Computed values

When BiKP2S6 (P21) is measured, the volume is 24.25 Å³/atom (293 K, diffraction). We ran r2SCAN+rVV10 on BiKP2S6 (P21, #4) and found that its mean atomic volume is 23.9 A^3/atom. When W2Tb2C3 (C2/m, #12) is calculated with PBEsol, Reuss's bound at 300 K, the PBEsol-calculated K_Reuss at 300 K is 171 GPa. When O3-RhNaO2 (R-3m, #166) is calculated with DFT (r2SCAN), the pressure coefficient of the highest zone-center phonon frequency is 3.62 cm⁻¹ per GPa, the Grüneisen constant of the highest-wavenumber vibration at the Brillouin zone centre is 0.91, the pressure-induced shift rate of the highest-frequency Raman peak is 3.62 cm⁻¹ per GPa, the minimum Grüneisen parameter of zone-center modes above 50 cm⁻¹ is 0.74, the hydrostatic bulk modulus is 129 GPa and the maximum zone-center phonon frequency without the nonanalytic correction is 513 cm^-1. We ran DFT (r2SCAN) on Ti2CdBaO6 (R-3, #148) and found that its formation energy from the elements is -2.91 eV/atom.